When NaAlS2 (P-3m1) is calculated with HSE06, the computed minimum vertical band gap is 4.264 eV and the hole effective mass (harmonic mean over directions) is 0.707 m₀.
We ran EV93 on hexagonal LiLa2C3O9F (P-6m2, No. 187) and found that its computed minimum vertical band gap is 3.670 eV.
When orthorhombic TiSi3C4 (Amm2, No. 38) (+0.75% uniaxial strain along [010]) is calculated with PBEsol, the computed minimum vertical band gap is 1.580 eV.
When monoclinic CaZn3Se4 (Pm, No. 6) is calculated with evGW@r²SCAN, the computed minimum vertical band gap is 3.016 eV.
We ran HSE06 on ceria (CeO2) (+1.5% biaxial strain in the (111) plane) and found that its computed minimum vertical band gap is 3.723 eV, its E_strain is 4.017 meV/atom and its average in-plane stress (tensile positive) is 3.343 GPa. When unstrained CeO2 (cubic fluorite, Fm-3m) is measured, the smallest direct gap is 3.27 eV (powder, UV-vis absorption).
We ran evGW@r²SCAN on B7NP6 (I-4m2) and found that its computed minimum vertical band gap is 1.458 eV.
We ran HSE06 on cubic TaRuBi (F-43m, No. 216) (on the lattice of TaRuSb) and found that its computed minimum vertical band gap is 2.029 eV.
We ran LDA+U on monoclinic Zr4Fe2Pd2Bi3Sb (C2, No. 5) (on the lattice of Zr4Fe2Ni2Bi3Sb) and found that its computed minimum vertical band gap is 1.113 eV.
We ran PBEsol on MgZn5S6 (P3m1) and found that its computed minimum vertical band gap is 2.203 eV.
When Sr2Zn2OSe2F2 (I4/mmm) (on the lattice of Ba2Zn2OSe2F2) is calculated with HSE06, the computed minimum vertical band gap is 3.264 eV.
When monoclinic VTaO5 (C2/c, No. 15) is calculated with HISS, the computed minimum vertical band gap is 4.766 eV.
We ran HSE06 on MgInAlO4 (R3m) (+1% uniaxial strain along [0001]) and found that its computed minimum vertical band gap is 4.497 eV.
When tetragonal AgAlSe2 (P-4m2, No. 115) is calculated with RS-DDH, the computed minimum vertical band gap is 1.785 eV. As measured, AgAlSe2 (chalcopyrite, I-42d) has a band gap of 2.55 eV.
We ran evGW0@r²SCAN on orthorhombic PbHg2ZnTe4 (Pmm2, No. 25) and found that its computed minimum vertical band gap is 1.149 eV.
We ran GW (G0W0 from HSE06) on hexagonal Na3Sr3P2Sb (P-62m, No. 189) and found that its computed minimum vertical band gap is 1.952 eV.
We ran LDA on cubic YPdAs (F-43m, No. 216) (remark: doubtful: the gap is so narrow that the bands may be crossed or inverted) and found that its computed minimum vertical band gap is 0.044 eV.
We ran PBEsol on tetragonal RbCuS (I4/mmm, No. 139) and found that its computed minimum vertical band gap is 1.672 eV.
We ran HSE06+D3 on BiSeI (P63mc) and found that its computed minimum vertical band gap is 2.263 eV. In experiments on BiSeI (Pnma), the smallest direct gap is 1.39 eV (film, room-temperature photoluminescence peak).
We ran PBEsol on trigonal LiLuS2 (P-3m1, No. 164) and found that its computed minimum vertical band gap is 2.449 eV.
We ran DD-RSH-CAM on tetragonal Na2TlSbSe4 (I-42m, No. 121) and found that its computed minimum vertical band gap is 2.985 eV.
We ran r²SCAN on trigonal RbLiAg2Te2 (P-3m1, No. 164) and found that its computed minimum vertical band gap is 1.113 eV.
We ran HSE06 on 2H-ZnS (+2% biaxial strain in the (10-10) plane) and found that its computed minimum vertical band gap is 3.195 eV. Experiment gives unstrained ZnS (2H, P63mc) a band gap of 3.91 eV (2 K, gap at Gamma).
When orthorhombic Cs2TiSe3 (Cmcm, No. 63) (-1% biaxial strain in the (010) plane) is calculated with RS-DDH, the computed minimum vertical band gap is 2.170 eV.
We ran HSE06 on rhombohedral InAl4P5 (R3m, No. 160) (at 3 GPa) and found that its computed minimum vertical band gap is 2.914 eV.
When Ca3Cd2Cu2As4 (P-3m1) (on the lattice of Ca3Mg2Cu2As4) is calculated with HSE06, the computed minimum vertical band gap is 0.981 eV.
We ran rev-vdW-DF2 on rhombohedral ScIn2AlN4 (R3m, No. 160) (+2% biaxial strain in the (0001) plane, other dimensions held) and found that its computed minimum vertical band gap is 1.548 eV.
When cubic Ag3AsO4 (P-43n, No. 218) (+3% biaxial strain in the (001) plane, other dimensions held) is calculated with MGGAC, the computed minimum vertical band gap is 0.313 eV. Measurements on unstrained Ag3AsO4 (P-43n) find a band gap of 1.6 eV (powder).
When In2Sb2S3Se3 (R3m) (+2% biaxial strain in the (0001) plane) is calculated with HSE06+D3(BJ), the computed minimum vertical band gap is 1.347 eV, the E_strain is 6.935 meV/atom and the average in-plane stress (tensile positive) is 2.310 GPa.
We ran PBEsol on tetragonal CsMg4As3 (P4/mmm, No. 123) and found that its computed minimum vertical band gap is 1.169 eV.
When trigonal YScInN3 (P3m1, No. 156) (-0.75% biaxial strain in the (10-10) plane) is calculated with SG4, the computed minimum vertical band gap is 1.938 eV.
When monoclinic Mo2WSe6 (Cm, No. 8) (at 1.5 GPa) is calculated with HSE06+D3, the computed minimum vertical band gap is 1.639 eV.
We ran M06-2X on tetragonal Y2ScInN4 (P4/mmm, No. 123) (-1% biaxial strain in the (001) plane) (remark: doubtful) and found that its computed minimum vertical band gap is 4.278 eV.